crystal	symmetry	case	theory	remark	result	expt.
HgZnAsI	P3m1	-	PET-MAD-S 1.6+D3(BJ) (machine-learned potential)	-	formation energy per atom -0.3 eV per atom	-
CuPt-ordered InGaP2	R3m	+3% biaxial strain in the (0001) plane	WC	-	calculated E$_{gap}$ 0.5 eV	unstrained Ga0.5In0.5P (CuPt-ordered, R3m): band gap = 1.85 eV (298 K, ordered alloy, smallest gap observed)
WC-type tantalum monocarbide	P$\bar{6}$m2	external pressure of 3 GPa	r2SCAN	-	mean density of states in a window of roughly ±0.2 eV centred on E$_{F}$ 0.764 states/eV per atom; mean magnitude of the group velocity on the Fermi surface 3.898 10⁵ m/s	-
PbMn3V4O12	Im-3	-	PBE	-	formation energy per atom -2.0 eV per atom	-
TiPtSe2Te2	-	sheet, +4% uniaxial strain along a shortest lattice vector, other dimensions held	r2SCAN	-	average nearest-neighbor distance 2.591 Å; geometric thickness (center to center of the outermost atoms) 3.355 Å; shortest Ti nearest-neighbour distance 2.526 Å; longest Ti–X distance (X = first-shell neighbor) 3.394 Å	-
AlTaO4	Cmc21	+2.25% biaxial strain in the (001) plane	PBEsol	-	cell parameter a 3.706 Å; lattice parameter b 16.31 Å; c-axis length 4.806 Å; density 6.219 g/cm^3; average nearest-neighbor distance 1.850 Å; shortest Al nearest-neighbour distance 1.814 Å	unstrained AlTaO4 (alumotantite, Pbcn): density = 7.47 g/cm³
CsCl-type nickel monoaluminide	-	-	MACE-MPA-0 (machine-learned potential)	without LO-TO splitting	highest phonon wavenumber at q = 0 (without LO–TO splitting) 275 cm^-1	-
AuGaSSe	P3m1	-	LDA	-	formation energy per atom -0.3 eV per atom	-
ThCN	C2/m	+2% biaxial strain in the (100) plane	PBEsol	-	volume per atom 17 Å³/atom	-
CoPt2Fe	R-3m	-	PBEsol	doubtful	mean density of states in a window of roughly ±0.2 eV centred on E$_{F}$ 0.948 states/eV per atom; mean magnitude of the group velocity on the Fermi surface 3.649 10⁵ m/s; spin polarisation in the vicinity of the Fermi level -60.39 %; maximum atom-resolved spin moment 2.823 Bohr magnetons	-
wurtzite indium(III) nitride	-	under biaxial strain of -3% in the (10$\bar{1}$0) plane	LDA	-	volume per atom 14 Å³/atom	unstrained InN (P63mc): volume = 15.39 Å³/atom (diffraction)
SiO2	I41/amd	-	non-SCC DFTB (tight binding)	-	ΔE (vs. P21 phase) 306.5 meV atom⁻¹	-
SnAs2P2I2	R3m	-	LDA	-	volume per atom 24 Å³/atom	-
CNNbTa	Cm	[100] axis strained uniaxially by -2.4%	PBE	-	volume per atom 11 Å³/atom	-
monoclinic InSe	C2/m	+2.25% uniaxial strain along [010]	PBE+D3(BJ)	-	cell parameter a 11.87 Å; lattice parameter b 4.233 Å; c-axis length 4.416 Å; density 6.187 g/cm^3; average nearest-neighbor distance 2.683 Å; shortest Se nearest-neighbour distance 2.683 Å	unstrained InSe (phase not stated): density = 5.55 g/cm³
SnSiGeO6	P1	+1.6% biaxial strain in the (010) plane	PBEsol	-	longest Sn–X distance (X = first-shell neighbor) 1.951 Å; (010) out-of-plane strain -1.576 %	-
ordered Cd$_{0.5}$Zn$_{0.5}$Se	R3m	-	r2SCAN+D3(BJ)-ATM	-	polycrystalline shear modulus in the Voigt-Reuss-Hill approximation 20.45 GPa; VRH Young's modulus 54.95 GPa; ΔE (vs. P$\bar{4}$m2 phase) 12.89 meV atom⁻¹	-
ordered ZnS$_{0.2}$Se$_{0.4}$Te$_{0.4}$	Imm2	[100] axis strained uniaxially by -0.8%	PBEsol	-	hole conductivity effective mass (directional harmonic mean) 0.215 m_0; strain energy E$_{s}$ 0.422 meV atom⁻¹; uniaxial tensile stress (negative in compression) -0.615 GPa	-
NaFeAs	P4/nmm	-2.4% biaxial strain in the (001) plane	MACE-MPA-0 (machine-learned potential)	-	strain energy E$_{s}$ 6.992 meV atom⁻¹; mean in-plane stress σ$_{∥}$ (positive = tensile) -2.874 GPa	-
CoFeNi	P3m1	[0001] axis strained uniaxially by +3%	SevenNet-l3i5 (machine-learned potential)	-	volume per atom 11 Å³/atom	-
rock-salt scandium mononitride	-	-	vdW-DF-cx	-	volume per atom 11 Å³/atom	volume = 10.94 Å³/atom (diffraction)
HfS$_{2}$Se$_{2}$Sn	Cm	under biaxial strain of +2.4% in the (001) plane	optB88-vdW	-	strain energy E$_{s}$ 6.654 meV atom⁻¹; mean in-plane stress σ$_{∥}$ (positive = tensile) 1.668 GPa	-
Mg4TeSe3	R3m	-2% biaxial strain in the (0001) plane	LDA	-	electron effective mass m* 0.17 m_0	-
B1 strontium selenide	-	(001) in-plane biaxial strain of +3%, no out-of-plane cell relaxation	GW (G0W0@PBE)	-	calculated smallest direct gap 4.112 eV	unstrained SrSe (NaCl structure, Fm-3m): smallest direct gap = 4.47 eV (2 K, at X)
IrMn$_{3}$N	Pm$\bar{3}$m	-	SevenNet-0 (machine-learned potential)	-	volume per atom 12 Å³/atom	volume = 11.98 Å³/atom (diffraction)
gamma-lithium aluminum oxide	-	under biaxial strain of +0.8% in the (001) plane	rigid-ion Morse (force field)	-	volume per atom 10 Å³/atom	unstrained LiAlO2 (P41212): volume = 10.43 Å³/atom (345 K, diffraction)
SrAuBi	P63/mmc	+0.5% biaxial strain in the (10-10) plane	PBE	-	c-axis length 8.943 Å; density 8.809 g/cm^3; average nearest-neighbor distance 3.081 Å; shortest Bi nearest-neighbour distance 2.827 Å; longest Bi–X distance (X = first-shell neighbor) 2.831 Å; (10$\bar{1}$0) out-of-plane strain -0.340 %	unstrained SrAuBi (P63/mmc): a = 4.795, c = 8.677 Å (diffraction)
ordered W$_{0.5}$Mo$_{0.5}$S$_{2}$	P$\bar{6}$m2	(0001) in-plane biaxial strain of +2.4%, no out-of-plane cell relaxation	r2SCAN	-	hole conductivity effective mass (directional harmonic mean) 0.592 m_0	-
argutite (germania)	-	+1.6% strain along the [100] axis, no transverse cell relaxation	PBE	-	lowest zone-centre optic mode frequency (negative when imaginary) 157.1 cm^-1	-
Al$_{2}$Cu	P$\bar{3}$m1	-	r2SCAN	-	mean density of states in a window of roughly ±0.2 eV centred on E$_{F}$ 0.230 states/eV per atom	-
ordered Zr$_{0.25}$Ti$_{0.75}$O$_{2}$	P$\bar{4}$m2	[110] axis strained uniaxially by -1.5%	rigid-ion Morse (force field)	-	strain energy E$_{s}$ 1.867 meV atom⁻¹; uniaxial tensile stress (negative in compression) -3.266 GPa	-
LaSc2In2N5	R3m	-	revPBE	-	hole conductivity effective mass (directional harmonic mean) 0.610 m_0	-